crystal & symmetry & case & method & remark & atomic volume [Å^3/atom] & observed \\
\hline
La2InCuSi2 & P-6m2 & - & HSE06 & - & 24 & - \\
Co$_2$AgGa$_2$ & #164 & - & HSE06 & doubtful & 17 & - \\
2H-SiGe & - & pressurized to 2 GPa & r2SCANh & - & 21 & - \\
InSiTe$_2$S & #5 & pressurized to 2 GPa & r2SCAN+D3(BJ)-ATM & - & 27 & - \\
W3Ru & Immm & - & r2SCAN+SOC & - & 15 & - \\
SrAgZn2Si2 & P-3m1 & - & GGA-PBEsol & - & 19 & - \\
ZrTi$_3$S$_8$ & #166 & pressurized to 6 GPa & HISS & - & 19 & - \\
Au$_5$In & #187 & - & HSE06 & - & 18 & - \\
HgZn$_4$SeTe$_4$ & #8 & - & HSE06 & - & 29 & - \\
SrZnO$_2$ & #166 & pressurized to 12 GPa & r²SCAN & - & 16 & SrZnO2 (Pnma) at ambient pressure: volume 13.90 Å³/atom (diffraction) \\
SnCu & R-3m & - & LDA & - & 18 & SnCu (P63/mmc): volume 19.33 Å³/atom (diffraction) \\
Ti2TaAl5 & Pmmm & - & LDA & - & 15 & - \\
MnMoAl & P4/nmm & - & r²SCAN & - & 13 & - \\
La4N2Se3 & C2/c & - & r²SCAN & - & 26 & - \\
AlGaSb$_2$O$_8$ & #3 & biaxially strained by -1% in the (001) plane & PET-OMat-S (machine-learned potential) & - & 11 & - \\
Ca$_2$Bi$_3$ & #71 & - & PET-OMat-S (machine-learned potential) & - & 33 & - \\